First-principles data

When trigonal Cl6NaSbSr (P312) (using the NaCaSbCl6 cell parameters) is calculated with BLYP (remark: doubtful), the electron effective mass m* is 1.74 m₀.

When monoclinic AlGaN4Y2 (C2/m) is calculated with r2SCAN (remark: doubtful), the electron effective mass m* is 0.39 m₀.

We ran GLLB-SC on monoclinic C8H12 (C2/c) and found that its electron effective mass m* is 1.74 m₀.

When tetragonal Ge2HgMgP4 (I-4) (+2.4% strain applied along the [001] axis) is calculated with PBEsol+D3, the electron effective mass m* is 0.11 m₀.

We ran mTASK on C11H15CuCl2N2O2 (P1) (at 4 GPa) (remark: doubtful) and found that its electron effective mass m* is 4.26 m₀.

We ran HSE06+D3 on rhombohedral zinc monoselenide (ZnSe) (R-3m) and found that its electron effective mass m* is 0.22 m₀. As measured, ZnSe (zincblende, F-43m) has an electron mass of 0.17 m_e (300 K, density-of-states).

We ran HSE06 on AgInSe2 (P42/m) and found that its electron effective mass m* is 0.42 m₀.

We ran AK13 on Ti3Pt2NiSi3 (P3m1) (-1% uniaxial strain along [11-20]) (remark: doubtful) and found that its electron effective mass m* is 0.56 m₀.

When C6H3F3 (C2/c) (at 1.5 GPa) is calculated with r2SCAN+D3(BJ), the electron effective mass m* is 2.70 m₀.

When tetragonal GdO4Sb (I41/a) is calculated with HSE06, the electron effective mass m* is 0.41 m₀.

When cubic ScPb2TaO6 (Fm-3m) is calculated with PBEsol, the electron effective mass m* is 0.27 m₀.

We ran BEEF-vdW on rhombohedral Sc2SeTe2 (R3m) and found that its electron effective mass m* is 0.56 m₀.

When orthorhombic beryllium dichloride (BeCl2) (Ibam) (using the BeBr2 cell parameters) is calculated with r2SCAN, the electron effective mass m* is 0.47 m₀.

When CuAlSiTe4 (I-4) is calculated with PBEsol, the electron effective mass m* is 0.48 m₀.

When orthorhombic Cd4HgS3Se2 (Imm2) is calculated with LDA, the electron effective mass m* is 0.05 m₀.

We ran HSE06+D3(BJ) on triclinic C18H18Cl2N2O2 (P-1) (remark: doubtful) and found that its electron effective mass m* is 3.34 m₀.

We ran r2SCAN on trigonal Bi2MgO6 (P-31m) and found that its electron effective mass m* is 0.20 m₀.

When orthorhombic Ca2GeSiSr2 (Imma) (+1.5% equibiaxial strain in (001)) is calculated with r2SCAN, the electron effective mass m* is 0.36 m₀.

We ran r2SCAN on monoclinic CdMg2S4Zn (Cm) and found that its electron effective mass m* is 0.22 m₀.

When trigonal Mg6SSeTe4 (P3m1) (under +2.25% shear between [0001] and [11-20]) is calculated with PBEsol, the electron effective mass m* is 0.23 m₀.

We ran PBEsol on monoclinic AlLaO5Ti (C2/c) (+3% biaxial strain parallel to (001), zero out-of-plane strain) (remark: doubtful) and found that its electron effective mass m* is 6.15 m₀.

When monoclinic PtSe3Sn (C2/m) is calculated with vdW-DF, the electron effective mass m* is 0.31 m₀.

We ran r2SCAN on tetragonal Ba3Hf2O9Sn (P4/mmm) (pressure: 1.5 GPa) and found that its electron effective mass m* is 0.45 m₀.

We ran HSE06 on Sn3Ge2SiN8 (R3m) (+1% uniaxial strain along [1-100], other dimensions held) and found that its electron effective mass m* is 0.23 m₀.

We ran PBEsol on Ca2Pb4Se3S3 (P2/m) and found that its electron effective mass m* is 0.20 m₀.

We ran TASK on monoclinic La2NbO8Ta (C2) (-1.6% equibiaxial strain in (100)) and found that its electron effective mass m* is 3.25 m₀.

We ran TASK on monoclinic GaInSTe (Cm) (Cm-type order, 50% pairs of dissimilar atoms) and found that its electron effective mass m* is 0.26 m₀.

When tetragonal AuBr4Cl2Cs2Cu (I4/mmm) (-1% strain applied along the [100] axis) is calculated with TASK (remark: doubtful), the electron effective mass m* is 0.39 m₀.

We ran r2SCAN on hexagonal copper cyanide (CuCN) (P6mm) (+1.2% equibiaxial strain in (11-20)) (remark: doubtful) and found that its electron effective mass m* is 0.36 m₀.

When trigonal Hf2S6Se4Sn3 (P3m1) (pressure: 2 GPa) is calculated with r2SCAN+D3(BJ), the electron effective mass m* is 0.52 m₀.

We ran HSE06 on zinc-blende cadmium(II) selenide (uniaxial ε_[111] = +2.25%, ε⊥ = 0) and found that its electron effective mass m* is 0.11 m₀. Measurements on CdSe (F-43m) find an electron mass of 0.119 m_e (film, doped, 10.5 nm, 4.2 K, cyclotron resonance).

When orthorhombic AlIn2P3 (Imm2) is calculated with r2SCAN, the electron effective mass m* is 0.13 m₀.